Simulation summary

PBE run on AuCr2GaO4 in #12 (remark: not the ground state) finished: volume = 12.1 Å³ per atom
r2SCAN run on rhombohedral ScCuO2, at 3 gigapascals finished: volume = 12.6 Å³ per atom; vs lab value: ScCuO2 (R-3m) at ambient pressure: volume = 12.75 Å³/atom (diffraction)
PBE run on HfVN2 in #123, under uniaxial strain of -2.4% in the [100] direction (remark: not the ground state) finished: volume = 10.4 Å³ per atom
vdW-DF-cx run on MoCo2B4 in #71, biaxially strained by -1.5% in the (010) plane finished: volume = 8.0 Å³ per atom; vs lab value: unstrained MoCo2B4 (Immm): volume = 8.34 Å³/atom (diffraction)
rev-vdW-DF2 run on AuAlTeSe in #129, biaxially strained by -0.5% in the (001) plane finished: volume = 23.3 Å³ per atom
PBE run on Nb3Rh in Pm-3n, -1.5% uniaxial strain along [110] finished: volume = 17.1 Å³ per atom; vs lab value: unstrained Nb3Rh (Pm-3n): volume = 16.73 Å³/atom (diffraction)
PBEsol run on Co2NiGaN in #123 finished: volume = 10.2 Å³ per atom
r2SCAN run on GaSc3O6 in R3 finished: volume = 11.1 Å³ per atom
LDA run on hexagonal close-packed lithium finished: volume = 19.0 Å³ per atom; vs lab value: volume = 21.34 Å³/atom (78 K, diffraction)
PBE run on CoCu in #187 finished: volume = 11.5 Å³ per atom
PBE run on Cs2Zn3CrP4 in C222 finished: volume = 24.5 Å³ per atom
PET-OMAD-S+D3(BJ) (machine-learned potential) run on SbSeI (antimony selenoiodide) in #62, biaxially strained by -1.2% in the (100) plane finished: volume = 27.7 Å³ per atom; vs lab value: unstrained SbSeI (Pnma): volume = 31.15 Å³/atom (diffraction)
PBE run on W6C5 in #12, under uniaxial strain of +1.5% in the [100] direction finished: volume = 11.2 Å³ per atom
PBEsol run on Mg2Zn5O7 in #8, biaxially strained by -2.4% in the (001) plane finished: volume = 11.5 Å³ per atom
SevenNet-0 (machine-learned potential) run on ordered Ta0.5Nb0.5VO5 in #75, under uniaxial strain of +0.8% in the [001] direction finished: volume = 14.1 Å³ per atom
PET-OMat-S (machine-learned potential) run on RhCo2Ni in Pmm2 finished: volume = 11.8 Å³ per atom
PBE run on AuAlSTe in #160 finished: volume = 27.1 Å³ per atom
r2SCAN run on SnGe3Se4 in C2/m finished: volume = 23.5 Å³ per atom
SevenNet-l3i5 (machine-learned potential) run on Pb2Zr2N3F3 in Pmmm finished: volume = 15.3 Å³ per atom
PBEsol+D3(BJ)-ATM run on Sr2RuNbO6 in #87 finished: volume = 12.2 Å³ per atom
SCAN run on ordered In0.5Al0.5N in #187, at 8 gigapascals finished: volume = 12.0 Å³ per atom
r2SCAN run on RbH2PO4 in P21/m finished: volume = 13.1 Å³ per atom; vs lab value: volume = 13.58 Å³/atom (diffraction)
PBE run on YSeH in #187, biaxially strained by +0.5% in the (0001) plane finished: volume = 16.8 Å³ per atom
r2SCAN run on AgNiZn in P-62m finished: volume = 14.2 Å³ per atom